* BiSb2Te4 (R-3m): r2SCAN+D4 density 6.91 g/cm³, energy above competing phases 81 meV/atom, states at Fermi level 0.50 per eV per atom
* AgPtO2 (P2/m): an optimally tuned hybrid (PBE-based, with a spin-orbit correction) calculated excess of the least direct gap over the band gap, by the optimally tuned hybrid 0.24 eV
* Hg7Cd8OsTe8S8 (P1): r2SCAN+rVV10 formation energy -0.31 eV per atom
* W2AlSi3(001) slab (P4mm): RPBE adsorption energy of H by RPBE -0.56 eV, adsorption energy of Cl by RPBE -1.94 eV, adsorption energy of H less that of Cl by RPBE 1.38 eV
* ordered Zr0.5Ti0.5Se2 (P2/m): optB86b-vdW volume 23.3 Å³ per atom; vs measured: volume 23.13 Å³/atom (diffraction)
* Ag3ZrTe4(100) slab (P-43m): r2SCAN+rVV10 surface energy 0.42 J/m²
* V3WO4(PO4)4 (P2): r2SCAN+rVV10 (remark: the magnetic order is undecided) magnetic moment 0.04 μB per atom
* HgTi(BO3)2 (R-3): HSE06 calculated band gap 3.75 eV